Computed values

## TlTbCl<sub>4</sub> in C2/c
HSE06 results
remark: without spin-orbit coupling
HSE06 minimum same-k energy spacing from the lowest conduction band to the next near the conduction band minimum (up to 5 eV): 0.00 eV

## VCo (110) in Pm-3m
r²SCAN results
work function Φ: 4.39 eV

## PrIrSb in Pnma
r²SCAN results
remark: 4f moments left out
net spin moment: 0.00 μB/atom

## Ti<sub>8</sub>O<sub>13</sub> in R-3
r2SCAN+U+rVV10 results
volume: 11.9 Å3/atom

## zincblende CoO
r²SCAN results
shear modulus μ: 37 GPa
E: 103 GPa
experimental value: CoO (Fm-3m): shear modulus = 71.3 GPa (298 K); CoO (cubic, Fm-3m): Young's modulus = 186 GPa (polycrystal, 293 K, isotropic average from single-crystal data)

## MnSc2H6 in Fm-3m
r²SCAN results
formation energy: -0.53 eV atom⁻¹

## CdP<sub>2</sub> in P6<sub>3</sub>/mmc
optB86b-vdW results
volume: 21.4 Å3/atom
experimental value: CdP2 (Pna21): volume = 23.07 Å³/atom (diffraction)

## hexagonal Mn<sub>5</sub>Si<sub>3</sub> in P6<sub>3</sub>/mcm
r2SCAN+DMFT at 600 K with a fixed double counting results
change in resistivity ρ on lowering the assumed scattering rate from Γ to Γ/10: 9 %
electronic thermal conductivity κ<sub>e</sub> in the paramagnetic state at 600 K from DMFT: 8.7 W/(m·K)

## Co<sub>2</sub>Si<sub>3</sub> in P6<sub>3</sub>/mmc
r²SCAN results
signed spin polarisation of the current (majority +, minority −): 0.00 %
smallest principal plasma frequency: 3.60 eV
ħω_p (largest principal component): 5.84 eV
ρλ figure of merit: 11.0 10⁻¹⁶ Ω m²
resistivity–mean free path product along the most favorable axis: 8.7 10⁻¹⁶ Ω m²
highest ρλ among the transport axes: 23.1 10⁻¹⁶ Ω m²

## SrOsO3 in Pnma
r²SCAN results
volume: 12.3 Å3/atom

## zircon LuVO<sub>4</sub>
HSE06 results
formation energy: -3.10 eV atom⁻¹

## Li<sub>4</sub>BiInO<sub>6</sub> in C2
r²SCAN results
net spin moment: 0.00 μB/atom